rhombohedral AuScS2 in R-3m was studied in r²SCAN, where its density equals 5.59 g/cm³, its energy above competing phases equals 24 meV/atom and its cohesive energy equals 4.73 eV/atom. orthorhombic Mn3Pd5 in Cmmm (j: 1.1, double counting: fixed, bands: r2scan, kelvin: 600) was studied in r2SCAN+DMFT at 600 K with J = 1.1 eV and a fixed double counting, where its resistivity's change with a tenth of the assumed scattering rate equals 31 %, its paramagnet's power factor at 600 K by DMFT equals 5.2 μW/(cm K²) and its paramagnet's electronic thermal conductivity at 600 K by DMFT equals 23.0 W/(m K). monoclinic AgAsO2 in C2 was studied in r²SCAN, where its lattice thermal conductivity in its best direction at 300 K by the Boltzmann equation in r2SCAN equals 1.35 W/(m K) and its rise in the lattice thermal conductivity in r2SCAN at 300 K with one isotope of each element equals 0.13 %. Within linear response in PBEsol, NiP3 in Im-3 is found to have an electron-phonon coupling λ of 0.45. orthorhombic LiCaAs in Pnma was studied in perturbation theory (r2SCAN), where its electronic permittivity, as AMSET was given it equals 7.9. Within r²SCAN, monoclinic dysprosium trichloride in C2/m is found to have a shear modulus of 4 GPa and a Young's modulus of 11 GPa. Within Boltzmann equation in r2SCAN, M-yttrium orthotantalate is found to have a share of the lattice thermal conductivity that is tunnelling between modes at 300 K by the Boltzmann equation in r2SCAN of 7.11 %, a ratio of the best direction's lattice thermal conductivity to the worst's at 300 K by the Boltzmann equation in r2SCAN of 1.48, a lattice thermal conductivity in r2SCAN at 300 K in the worst direction of 4.36 W/(m K), a mean width of the phonons, as a share of their frequency, at 300 K by the Boltzmann equation in r2SCAN of 2.17 % and a mean lattice thermal conductivity at 300 K by the Boltzmann equation in r2SCAN of 5.62 W/(m K). rhombohedral Ga3O3N in R-3m was studied in the Bethe-Salpeter equation for an X-ray absorption spectrum (on r2SCAN's bands), where its cross-section at the first peak of the N K edge by the Bethe-Salpeter equation equals 2.64 Mb. The (001) surface of HoRh2Ge2 in I4/mmm was studied in r²SCAN, where its work function equals 2.77 eV. Within PBE0, Ruddlesden–Popper Sr3Ti2O7 in I4/mmm is found to have an electronic permittivity of 4.43, a lowest optical vibration at Γ of 83 cm⁻¹ and a highest vibration at Γ, with the longitudinal shift of 752 cm⁻¹. Experimentally, it has an electronic permittivity of 4.7 (powder, infrared reflectivity fit). orthorhombic BaPdAs2 in Cmcm was studied in r²SCAN, where its shear modulus equals 26 GPa and its Young's modulus equals 69 GPa. orthorhombic Y3CoO6 in Cmc2_1 was studied in r²SCAN, where its lowest optical vibration at Γ equals 95 cm⁻¹. The (210) face of orthorhombic NiPdTe in Pnma (spin-restricted) was studied in r²SCAN, where its work function equals 4.59 eV. Within r²SCAN, monoclinic Sr6Y2Al4O15 in C2 is found to have a formation energy of -3.35 eV per atom. cubic PaCu2In in Fm-3m was studied in r²SCAN, where its net magnetic moment equals 0.00 μB per atom. Sr3Sc4O9 in R3 was studied in r2SCANh, where its calculated least direct gap equals 4.92 eV, its calculated band gap with spin-orbit coupling equals 4.89 eV, its density equals 4.47 g/cm³ and its energy above competing phases equals 42 meV/atom. The (11-20) face of rhombohedral ordered CdTe0.25Se0.75 in R3m was studied in r2SCAN+rVV10, where its surface energy equals 0.42 J/m². The (01-12) face of rhombohedral yttrium cyanamide in R-3c was studied in r²SCAN, where its surface energy equals 0.54 J/m². Within r2SCAN+U+rVV10, rhombohedral TiNb3O6 in R-3 is found to have a density of 5.40 g/cm³ and an energy above competing phases of -38 meV/atom. BaLu2O4 in Pnma was studied in strained cells' levels (r2SCAN, without spin-orbit coupling), where its electrons' deformation potential equals 1.1 eV. Within r²SCAN, cubic lead hafnium oxide in Pm-3m is found to have a net magnetic moment of 0.00 μB per atom. Cu15Si4 in I-43d was studied in Meep, on r2SCAN, where its wire-grid extinction ratio at 248 nm equals 21.7 dB and its wire-grid transmittance at 248 nm equals 44 %. Within r²SCAN, ZrAl3-type MnPd3 is found to have a largest atomic moment of 4.20 μB, a magnetisation of 0.00 T, a size of the spin polarisation at Fermi level of 0.00 % and a lead of parallel spins over the best other order of -35 meV per magnetic atom. In experiments on it, the ordered moment is 4 μB (for Mn, give or take 0.2, by neutron diffraction, on a polycrystal). triclinic Cu2InAlSe3S in P1 was studied in r²SCAN, where its formation energy equals -0.69 eV per atom.